[MACE-MPA-0 (machine-learned potential)] Zr4AuInN2 in #187: cell volume per atom = 17.1 Å³ per atom
[DFT (PBEsol)] wurtzite boron nitride, +2.4% uniaxial strain along [1-100], other dimensions held: computed Eg (direct) = 7.732 eV; vs measured: BN (hexagonal (h-BN), P63/mmc): smallest direct gap = 6.45 eV (film, doped, 300 K, photocurrent excitation spectroscopy)
[SOGGA] LiYS2 in P-3m1 (remark: without LO-TO splitting): highest phonon wavenumber at q = 0 (without LO–TO splitting) = 386 cm-1
[MACE-MPA-0 (machine-learned potential)] Cd2Hg2SeTe3 in #156: cell volume per atom = 35.5 Å³ per atom
[r2SCAN meta-GGA] HfZrNb2Ge2 in #107: cell volume per atom = 18.4 Å³ per atom
[DFT (PBEsol)] NiAs-type niobium(II) sulfide, -3% biaxial strain in the (10-10) plane (remark: without LO-TO splitting): highest phonon wavenumber at q = 0 (without LO–TO splitting) = 420 cm-1
[HSE06 hybrid DFT] NaTiFeBiO6 in #146: DOS near EF (about ±0.4 eV) = 0.167 states/eV per atom, DOS spin polarization near EF = 95.93 %, maximum spin magnetic moment on a single atom = 3.696 Bohr magnetons
[PET-OMat-S (machine-learned potential)] MoIr2Ga in P4/mmm: lowest Γ-point phonon frequency excluding acoustic modes (imaginary reported as negative) = 95.12 cm-1
[DFT-LDA] YPd3Al2 in #191: cell volume per atom = 16.7 Å³ per atom
[r2SCAN meta-GGA] AuAlS2 in R-3m, -1% biaxial strain in the (0001) plane: strain energy per atom = 1.930 meV atom⁻¹, mean in-plane stress σ∥ (positive = tensile) = -1.548 GPa
[DD-RSH-CAM] CsCoSe2 in C2/m: computed band-gap energy = 1.95 eV
[r2SCAN+rVV10] Mo2TiTe6 in #12, on the lattice of Zr2TiTe6: lowest Γ-point phonon frequency excluding acoustic modes (imaginary reported as negative) = -44.58 cm-1